Calculated properties

L12-ordered Pt3Cr | revPBE | volume per atom: 15 Å3/atom [measured: volume = 14.52 Å³/atom (diffraction)]